Calculated properties

PBE+U gives Na2VO3 [Pnma] a volume of 12.8 Å³/atom.
LDA predicts that ordered GeSe₀.₇₅S₀.₂₅ [Pc, #7] has a volume of 20.7 Å³/atom.
PET-MAD-S 1.6 (machine-learned potential) predicts that SnSi₅ [P2₁/m, #11] has a volume of 22.3 Å³/atom.
PET-OMAD-S (machine-learned potential) predicts that CaPb₃S₂Se₂ [R3̄m, #166] has a volume of 26.4 Å³/atom.
PBE predicts that ordered Al₀.₂₅In₀.₇₅As [P4̄3m, #215] has a volume of 27.9 Å³/atom.
PBEsol gives Ba₂Zr₂Ni₃O₈ [I4/mmm, #139] a volume of 13.6 Å³/atom.
GFN1-xTB (tight binding) gives wurtzite InP a volume of 26.7 Å³/atom. Experimentally, InP (F-43m) has a volume of 25.27 Å³/atom (diffraction).
MACE-MPA-0 (machine-learned potential) predicts that EuCo2Al9 [P6/mmm] has a volume of 17.4 Å³/atom. In the lab, it shows a volume of 17.40 Å³/atom (293 K, diffraction).
PBE gives GeSi₂N₄ [Imma, #74] (-2.4% biaxial strain in the (001) plane) a volume of 8.7 Å³/atom.
PBE gives PtNiGeSi [P21/m] (+1% uniaxial strain along [100]) a volume of 14.7 Å³/atom.
r²SCAN predicts that double perovskite Ba₂YNbO₆ has a volume of 15.2 Å³/atom. When it is measured, the volume is 14.99 Å³/atom (diffraction).
PBEsol gives zinc-blende AlP [F-43m] a volume of 20.5 Å³/atom.
PBE predicts that HfW₃S₄O₄ [Cmmm, #65] (-0.75% biaxial strain in the (001) plane) has a volume of 15.1 Å³/atom.
LDA predicts that Ba2TiSnO6 [P4/mmm] (-0.75% biaxial strain in the (001) plane) has a volume of 12.9 Å³/atom.
PBEsol gives Tl₂CdGeTe₄ [I4̄2m, #121] (+2% uniaxial strain along [001]) a volume of 30.4 Å³/atom. As measured, unstrained Tl2CdGeTe4 (I-42m) has a volume of 31.08 Å³/atom (175 K, diffraction).
LDA predicts that Au₄C₃ [R3̄m, #166] has a volume of 13.8 Å³/atom.
PBE predicts that InGaAl2O6 [Cm] (-1% uniaxial strain along [100]) has a volume of 10.9 Å³/atom.
AM05 predicts that TiAl [P6̄m2, #187] (at 4 GPa) has a volume of 15.7 Å³/atom.
PET-MAD-S 1.6 (machine-learned potential) gives Ga₄Al₂P₅As [Cm, #8] (-1% biaxial strain in the (001) plane) a volume of 20.5 Å³/atom.
PBEsol gives ordered In₀.₅Ga₀.₅S₀.₅Te₀.₅ [Fmmm, #69] (at 1 GPa) a volume of 24.5 Å³/atom.
PBEsol predicts that PtNiCu₂ [Cm, #8] has a volume of 12.2 Å³/atom.
PBEsol gives BaIr₂Bi₂ [I4/mmm, #139] a volume of 25.5 Å³/atom.
MACE-MPA-0 (machine-learned potential) predicts that rock-salt CsBr (-1.5% biaxial strain in the (001) plane) has a volume of 48.2 Å³/atom.
PET-MAD-S 1.6 (machine-learned potential) predicts that ScInYGaN₄ [P2/m, #10] (-1.6% uniaxial strain along [100]) has a volume of 12.1 Å³/atom.